First-principles data

[PBEsol] In3GaAl2As6 (Cm), -1.2% biaxial strain in the (001) plane: calculated direct band gap = 0.396 eV
[MACE-MPA-0 (machine-learned potential)] Hf₆GaAl (P6̄m2, No. 187): ΔEf = -0.23 eV per atom
[r2SCAN] Ga₄N₂PAs (P3m1, No. 156) (remark: doubtful: the result may have an error that comes from the set-up or the analysis): d_avg (Ga site to first-shell neighbours) = 2.109 angstrom
[PBEsol] h-BN-type ZnO (P63/mmc): calculated energy gap = 0.89 eV; vs measured: ZnO (hexagonal): band gap = 3.2 eV (300 K, direct)
[BEEF-vdW] Co₂IrNi₃Ga₂ (P4̄m2, No. 115): atomic volume = 12.3 Å³/atom
[HSEsol] Mo₂S₃Te, ultrathin sheet (remark: doubtful): ionization energy = 6.50 eV
[r2SCANh] X2-Y₂SiO₅ (C2/c, No. 15), +1% equibiaxial strain in (001): calculated energy gap = 6.20 eV; vs measured: unstrained Y2SiO5 (C2/c): optical gap = 6.69 eV (8 K)
[PBEsol] Ti₂NiF₉ (P3̄m1, No. 164): calculated energy gap = 0.00 eV
[LDA] Ge₂SSe (Pmc2₁, No. 26) (remark: doubtful: it relaxed to a cell whose proportions differ from the given one's by over 8%): atomic volume = 20.2 Å³/atom
[AM05] W₂O₅ (C2/c, No. 15), -3% equibiaxial strain in (001): electronic DOS in a window of about ±0.4 eV centered on the Fermi energy = 0.292 states/eV per atom, strain energy = 20.73 meV/atom, mean in-plane stress (negative in compression) = -9.042 GPa
[r2SCAN] Pb₃CdSSe₃ (Imm2, No. 44), uniaxially strained by +2% along [100]: calculated direct band gap = 1.385 eV
[AM05] CdAl₄P₄Se (R3m, No. 160) (remark: doubtful: it includes the strain energy of another functional's geometry): ΔEf = -0.51 eV per atom
[MACE-MPA-0 (machine-learned potential)] Ga₂Ge₃S₃Te₃ (R3m, No. 160) (remark: doubtful: it includes the strain energy of another functional's geometry): ΔEf = -0.20 eV per atom
[LDA] BiSb3SeTe5, sheet, +4% uniaxial strain in its plane, at right angles to a shortest lattice vector, other dimensions held (remark: doubtful): E_vac − E_CBM = 4.88 eV
[r2SCAN] PtCo₅Al₆ (Cmmm, No. 65): lattice constant a = 4.061 angstrom, length of lattice vector b = 12.18 angstrom, unit-cell parameter c = 5.777 angstrom, calculated density = 7.572 g cm⁻³, nearest-neighbor distance averaged over all atoms = 2.447 angstrom, smallest first-neighbour distance of cobalt = 2.429 angstrom
[rVV10] C₃H₁₂AlN (R3m, No. 160), +3.6% equibiaxial strain in (112̄0): atomic volume = 9.2 Å³/atom
[HSE06+BSE] NaHSe (Ama2): median optical excitation energy = 5.599 eV
[rSCAN] Hg₂WMoN₄ (P6̄m2, No. 187): electronic DOS in a window of about ±0.2 eV centered on the Fermi energy = 0.404 states/eV per atom
[MACE-MPA-0 (machine-learned potential)] Mn₂Au₃ (I4/mmm, No. 139) (remark: without LO-TO splitting): highest optical phonon frequency at Γ = 172 cm-1
[PBEsol] Ba₂SrMgS₄ (P2/m, No. 10): ΔEf = -1.88 eV per atom
[HSE06+D3(BJ)] C₆H₈N₂ (P2₁/c, No. 14), at 3 GPa: calculated direct band gap = 3.981 eV
[PBEsol] Zr₃VO (Cmcm, No. 63), spin polarization neglected: electronic DOS in a window of about ±0.2 eV centered on the Fermi energy = 1.288 states/eV per atom, total energy referenced to the ferromagnetically initialised calculation = 30.08 meV per V atom
[MACE-MPA-0 (machine-learned potential)] CrNi₆Sb (P4/mmm, No. 123): minimum optical phonon frequency ω_min at the Γ point (imaginary modes negative) = 103.3 cm-1
[HSE06+D3] N (Immm, No. 71), at 3 GPa: lattice constant a = 3.305 angstrom, length of lattice vector b = 4.295 angstrom, calculated density = 1.483 g cm⁻³, nearest-neighbor distance averaged over all atoms = 1.101 angstrom, smallest first-neighbour distance of nitrogen = 1.101 angstrom, d_max from N to its first coordination shell = 1.101 angstrom; vs measured: N2 (solid) at ambient pressure: density = 1 g/cm³
[r2SCAN] BaPtPb3 (I4mm) (remark: doubtful): electronic DOS in a window of about ±0.2 eV centered on the Fermi energy = 0.353 states/eV per atom
[HSE06] Fe₂Ge₄SeTe₅ (C2/m, No. 12): total magnetic moment per atom = 0.64 μB per atom
[HSE06] Zr₂CdC (P6₃/mmc, No. 194): atomic volume = 18.3 Å³/atom
[SevenNet-0 (machine-learned potential)] Sr₂Cu₃O₅ (Cmmm, No. 65): atomic volume = 13.6 Å³/atom
[r2SCAN+D3(BJ)-ATM] C₁₆H₁₀ZnN₄S₄ (C2, No. 5), -1% equibiaxial strain in (010): atomic volume = 12.0 Å³/atom
[HSE06] ZnLa₂PbO₆ (R3̄, No. 148): ΔEf = -2.33 eV per atom
[PBEsol] SnSe (P6₃/mmc, No. 194): atomic volume = 26.6 Å³/atom; vs measured: SnSe (Fm-3m): volume = 27.27 Å³/atom (diffraction)
[HSE06] CdBH₅ (C2/c, No. 15): atomic volume = 10.5 Å³/atom